Q: What does DFT-PBE give for cubic copper thiochromite [Fd-3m]?
A: The net moment is 0.72 μB per atom.
When it is measured, the saturation moment per atom is 0.71 μB (spinel, approximate value).

Task: estimate the r2SCAN+U result for orthorhombic V5O12 [Imm2].
Answer: volume 11.6 Å³ per atom

Q: What does DFT-r2SCAN give for rhombohedral Hf4Os5Sn [R-3m]?
A: The shear modulus is 133 GPa and the Young's modulus is 337 GPa.

Task: estimate the DFT-r2SCAN result for Ca3N2 [C2/m].
Answer: density 2.88 g/cm³, energy above competing phases 39 meV/atom and cohesive energy 4.08 eV/atom
In the lab, Ca3N2 (β) shows a density of 2.64 g/cm³ (X-ray).

Q: What does DFT-r2SCAN give for rhombohedral molybdenum mononitride [R3m] (non-spin-polarized)?
A: The volume is 10.4 Å³ per atom.
In the lab, MoN (P63mc) shows a volume of 10.01 Å³/atom (diffraction).

Task: estimate the DFT-r2SCAN result for monoclinic LiY2CuGe2 [P21/m].
Answer: shear modulus 50 GPa and Young's modulus 123 GPa

Q: What does DFT-r2SCAN give for Pr4MnFe3Si4 [P-4m2] (remark: 4f moments left out)?
A: The largest atomic moment is 3.40 μB, the magnetisation is 0.00 T and the size of the spin polarisation at Fermi level is 0.0 %.

Task: estimate the DFT-r2SCAN result for Li2ThPb [Fm-3m].
Answer: bulk modulus 53 GPa

Task: estimate the DFT-r2SCAN result for orthorhombic RbMnCrS2 [Cmme].
Answer: energy of formation -1.09 eV per atom

Q: What does r2SCAN+rVV10 give for HgB2O3F2 [C2]?
A: The volume is 10.6 Å³ per atom.

Q: What does DFT-r2SCAN give for SrTcRhSi2 [P4/nmm] (no spin)?
A: The shear modulus is 59.2 GPa and the Young's modulus is 144 GPa.

Task: estimate the PBE+U linear response, mean field result for monoclinic vanadium(II) oxide [C2/m] (transition: Néel).
Answer: mean-field Néel temperature by linear response 1182 K